r2SCAN+rVV10 predicts that K<sub>3</sub>SbS<sub>3</sub> in P2<sub>1</sub>3 (remark: without LO-TO splitting) has a top optical phonon of 344 cm-1.
r2SCAN+U+rVV10 predicts that CsMnCl3 in R-3m has a rms displacement at 298 K (Cs, c) of 0.171 Å, a rms displacement at 298 K (Cs, perpendicular to c) of 0.146 Å, a rms displacement at 298 K (Mn, c) of 0.110 Å, a rms displacement at 298 K (Mn, perpendicular to c) of 0.126 Å, a rms displacement at 298 K (Cl, c) of 0.141 Å and a rms displacement at 298 K (Cl, perpendicular to c) of 0.141 Å.
r2SCAN+rVV10 predicts that Ba<sub>2</sub>ZnSe<sub>3</sub> in Pnma has an energy of formation of -1.89 eV/atom.
r2SCAN+rVV10 gives TmOI in P4/nmm (T/K = 300) a lattice thermal conductivity of 6.0 W/(m K), an isotopically pure lattice thermal conductivity of 6.0 W/(m K), a lattice thermal conductivity in 100 nm grains of 4.4 W/(m K), a lattice thermal diffusivity of 3.7 mm²/s, an isochoric heat capacity of 1.60 MJ/(m³ K) and a heat capacity weighted anharmonic linewidth percent of frequency of 1.7.
HSE06 + spin-orbit coupling gives free carriers (electrons) in MgSnF<sub>6</sub> in R-3 a highest power factor over relaxation time (300 K) of 3.3 ×10¹⁰ W/(m K² s), a highest power factor over relaxation time (600 K) of 9.2 ×10¹⁰ W/(m K² s) and a highest power factor over relaxation time (900 K) of 16 ×10¹⁰ W/(m K² s).
DFT (r2SCAN) gives LuGaO3 in P63cm a rms displacement along one axis at 0 K (Lu) of 0.028 Å, a rms displacement along one axis at 0 K (Ga) of 0.035 Å and a rms displacement along one axis at 0 K (O) of 0.052 Å.
r2SCAN+rVV10 gives KLaS<sub>2</sub> in R-3m (T/K = 600) a median free path (heat carriers) of 10 nm, a median speed (heat carriers) of 2.3 km/s and a median lifetime (heat carriers) of 4.3 ps.
hybrid DFT (HSE06) gives Sr3Fe2TeO9 in P-3c1 an electronic permittivity of 4.43, a refractive index of 2.10, a birefringence of 0.063, a reflectance below the gap of 0.127 and an electronic polarisability of 23.6 Å³ per formula unit.
DFT (r2SCAN) predicts that RbLiCrO<sub>4</sub> in P6<sub>3</sub> has an elastic constant (C11) of 46.4 GPa, an elastic constant (C12) of 22.9 GPa, an elastic constant (C13) of 22.6 GPa, an elastic constant (C33) of 68.4 GPa and an elastic constant (C44) of 21.0 GPa.
DFT (r2SCAN) predicts that Ca<sub>3</sub>Lu<sub>4</sub>O<sub>9</sub> in R3 has an elastic constant (C11) of 229 GPa, an elastic constant (C12) of 106 GPa, an elastic constant (C13) of 66.7 GPa, an elastic constant (C33) of 267 GPa, an elastic constant (C44) of 35.5 GPa and an elastic constant (C14) of 4.2 GPa.
r2SCAN+rVV10 gives Sm<sub>3</sub>Au<sub>3</sub>Bi<sub>4</sub> in I-43d (T/K = 600) a frequency below which heat is carried (50%) of 23 cm-1 and a frequency below which heat is carried (90%) of 57 cm-1.
r2SCAN+U predicts that Tl2Co(H2P2O7)2·2H2O in P-1 has a net moment of 0.10 μB/atom.
DFT (r2SCAN) predicts that YCoGe<sub>2</sub> in Cmcm has a resistivity rise at 300 K of 0.36 % per K, a resistivity at 77 K of 3.5 μΩ cm, a resistivity of 8nm wire along best of three axes at 300 K of 22 μΩ cm, a current weighted mean free path at 300 K of 6.6 nm, a Drude lifetime at 300 K of 11 fs and an electronic thermal conductivity by Wiedemann Franz at 300 K of 35 W/(m K).
r2SCAN+rVV10 gives BiCuP<sub>2</sub>Se<sub>6</sub> in R-3 (T/K = 300) a lattice thermal conductivity within one 100 nm grain (a) of 0.94 W/(m K), a lattice thermal conductivity within one 100 nm grain (b) of 0.94 W/(m K) and a lattice thermal conductivity within one 100 nm grain (c) of 0.37 W/(m K).
DFT (r2SCAN) predicts that SrMgGe in Pnma has a rms displacement at 298 K (Sr, a) of 0.099 Å, a rms displacement at 298 K (Sr, b) of 0.101 Å, a rms displacement at 298 K (Sr, c) of 0.103 Å, a rms displacement at 298 K (Mg, a) of 0.107 Å, a rms displacement at 298 K (Mg, b) of 0.099 Å and a rms displacement at 298 K (Mg, c) of 0.110 Å.
DFT (r2SCAN) gives SmF<sub>3</sub> in Pnma an energy of formation of -4.49 eV/atom. In the lab, SmF3 (Pnma) shows a formation enthalpy of -1669 kJ/mol, or -4.325 eV/atom (298.15 K, calorimetry).
r2SCAN + spin-orbit coupling predicts that free carriers (electrons) in BaH<sub>2</sub>TeO<sub>2</sub>F<sub>4</sub> in Pmn2<sub>1</sub> (remark: The electrons are so heavy that they may hop rather than move in bands, which the calculation assumes) has a Seebeck coefficient at 600 K (doping 1e+18 per cm³) of -803 μV/K, a Seebeck coefficient at 600 K (doping 1e+19 per cm³) of -604 μV/K, a Seebeck coefficient at 600 K (doping 1e+20 per cm³) of -406 μV/K and a Seebeck coefficient at 600 K (doping 1e+21 per cm³) of -204 μV/K.
DFT (r2SCAN) predicts that ZnRuO<sub>4</sub> in P2/c has an energy of formation of -1.12 eV/atom.
r2SCAN+U predicts that Fe(SeO<sub>4</sub>)F in C2/c (T/K = 600) has a median free path (heat carriers) of 3.7 nm, a median speed (heat carriers) of 2.8 km/s and a median lifetime (heat carriers) of 1.4 ps.
DFT (r2SCAN) predicts that ScAg<sub>2</sub> in I4/mmm has a plasma energy of 4.4 eV, a root mean square Fermi speed of 0.62 ×10⁶ m/s, a coupling weighted logarithmic mean phonon energy of 14 meV, a coupling weighted root mean square phonon energy of 19 meV, a lambda times mean square phonon energy of 51 meV² and a phonon energy below which half of lambda lies of 14 meV.
r2SCAN+rVV10 predicts that Ba2YAlTe5 in Cmc21 has a non-polar reference's energy above the crystal of 150 meV/atom.
r2SCAN+U predicts that NiSnO<sub>3</sub> in R-3 has a vibrational free energy (50 K) of 67 meV/atom, a vibrational free energy (100 K) of 66 meV/atom, a vibrational free energy (200 K) of 58 meV/atom, a vibrational free energy (298 K) of 43 meV/atom, a vibrational free energy (600 K) of -38 meV/atom and a vibrational free energy (1000 K) of -202 meV/atom.
DFT (r2SCAN) predicts that Cs<sub>2</sub>HfGe<sub>3</sub>O<sub>9</sub> in P6<sub>3</sub>/m (T/K = 300) has a median free path (heat carriers) of 16 nm, a median speed (heat carriers) of 2.2 km/s and a median lifetime (heat carriers) of 7.1 ps.
r2SCAN+rVV10 gives Cd<sub>2</sub>SnAs<sub>4</sub> in Pnma (T/K = 300) a median free path (heat carriers) of 100 nm, a median speed (heat carriers) of 1.6 km/s and a median lifetime (heat carriers) of 59 ps.
DFT (r2SCAN) gives ZrTiN2 in R-3m an energy of formation of -1.89 eV/atom.
DFT (r2SCAN) gives Tb<sub>3</sub>WO<sub>6</sub>(BO<sub>3</sub>) in P6<sub>3</sub> (remark: signs depend on the cell's orientation) a piezoelectric strain coefficient (d14) of -3.8 pC/N, a piezoelectric strain coefficient (d15) of 10.3 pC/N, a piezoelectric strain coefficient (d31) of 0.6 pC/N and a piezoelectric strain coefficient (d33) of 1.3 pC/N.
r2SCAN+rVV10 predicts that K3AcBi2S6 in C2/m (at 300 K) has a cubic forces at classical thermal displacements percent of harmonic of 20, a four phonon percent of heat carrying phonons scattering of 16 and a tunnelling percent of conductivity of 17.
HSE06 + spin-orbit coupling gives electrons in BaSn3Te4 in Cmmm a highest power factor over relaxation time (300 K) of 12 ×10¹⁰ W/(m K² s), a highest power factor over relaxation time (600 K) of 44 ×10¹⁰ W/(m K² s) and a highest power factor over relaxation time (900 K) of 90 ×10¹⁰ W/(m K² s).
r2SCAN + spin-orbit coupling gives Pt5AlP in P4/mmm (remark: The undoped crystal's own electrons and holes change the coefficient by 10 μV/K or more up to 10²⁰ per cm³ at 300 K, up to 10²¹ at 600 K and up to 10²¹ at 900 K, and the second set's often at heavier doping and lower temperature too. Those values, of which some even have their sign reversed, hang on the overlap, and on giving electrons and holes the same relaxation time. r2SCAN can close a real gap. HSE06 gives these bands no gap) a undoped Seebeck coefficient with scattering by density of states (300 K) of -6 μV/K, a undoped Seebeck coefficient with scattering by density of states (600 K) of 0 μV/K and a undoped Seebeck coefficient with scattering by density of states (900 K) of 4 μV/K.
r2SCAN + spin-orbit coupling predicts that free carriers (electrons) in SiTeS in P2<sub>1</sub>/c has a highest power factor over relaxation time (300 K) of 16 ×10¹⁰ W/(m K² s), a highest power factor over relaxation time (600 K) of 34 ×10¹⁰ W/(m K² s) and a highest power factor over relaxation time (900 K) of 52 ×10¹⁰ W/(m K² s).
r2SCAN+rVV10 predicts that Ba<sub>4</sub>TiP<sub>4</sub> in P-43n has a mean phonon frequency (Ba) of 79 cm-1, a mean phonon frequency (Ti) of 259 cm-1 and a mean phonon frequency (P) of 205 cm-1.
r2SCAN+rVV10 gives Ba<sub>2</sub>ZnSbAs in P2<sub>1</sub>/m (T/K = 300) a frequency below which heat is carried in 100 nm grains (50%) of 44 cm-1 and a frequency below which heat is carried in 100 nm grains (90%) of 95 cm-1.